HfNb₂AlC₂ (P6₃/mmc) was studied in PET-OMat-S (machine-learned potential), where its Voigt–Reuss–Hill shear modulus equals 124.7 GPa, its VRH-averaged elastic modulus E equals 305.3 GPa, its C11 equals 339.1 GPa, its C12 equals 95.93 GPa, its C13 equals 119.0 GPa and its C33 equals 313.9 GPa.

Within HSE06 hybrid DFT, the (100) surface plane of Cs₂NiH₄ (I4/mmm) (9.1 Å thick layer) is found to have an ionisation energy of 4.12 eV.

A neutral N interstitial in Sr8PtBi5 (I-4) (28-atom cell, from the pure elements) was studied in PET-OMat-S (machine-learned potential), where its defect formation enthalpy ΔH_f equals 0.16 eV.

A neutral Sc vacancy (next to 2 As, 3 P and 1 Sb) in Sc6P3As2Sb (C2/m) (36-atom cell) was studied in r2SCAN meta-GGA, where its D(E) averaged from about 0.4 eV below to about 0.4 eV above E_F equals 0.245 states/eV per atom.

Within r2SCAN meta-GGA, Y5Ga4 (C2/m) is found to have a volume of 24.8 A^3/atom.

The (112̄0) surface plane of Co₄PdNi (P6̄m2) (6.3 Å thick layer) was studied in BEEF-vdW (remark: doubtful: it includes the strain energy of another functional's geometry), where its surface energy σ equals 2.08 J/m2.

A Fe_Rh center (site 1 of 2) in MoRh₂ (Pnma) (1 out of 16) was studied in r2SCAN+rVV10, where its substitution energy E_sub equals 1.24 eV.

A V_Cd⁰ center (next to 3 Se and 1 Te) in Cd₃ZnSe₂Te₂ (R3m) (32-site supercell, all Δμ = 0 relative to the elemental phases) was studied in DFT-LDA (remark: doubtful: it includes the strain energy of another functional's geometry), where its defect formation enthalpy ΔH_f equals 3.17 eV.

PbBiO₂Cl (P2₁/m) was studied in HSE06 hybrid DFT, where its calculated widest DOS gap near the Fermi level E_F equals 3.161 eV and its calculated energy gap between occupied and unoccupied states equals 3.161 eV. Experiment gives PbBiO2Cl (alloy, I4/mmm) a band gap of 2.4 eV (absorption edge in diffuse reflectance at ambient pressure).

Within DFT (PBEsol), WP (P6̄m2) is found to have a D(E) averaged from about 0.4 eV below to about 0.4 eV above E_F of 0.387 states/eV per atom, a Voigt–Reuss–Hill shear modulus of 150.7 GPa, a VRH-averaged elastic modulus E of 378.8 GPa, a C11 of 391.5 GPa, a C12 of 147.4 GPa and a C13 of 188.4 GPa.

Within HSE06 hybrid DFT, the (100) surface plane of HgZn₂Te₃ (I4̄m2) (8.8 Å thick layer) is found to have a surface energy σ of 0.21 J/m2.

Ti₂Co₃NiGe₄ (C222) was studied in HSE06 hybrid DFT, where its calculated energy band gap equals 0.00 eV.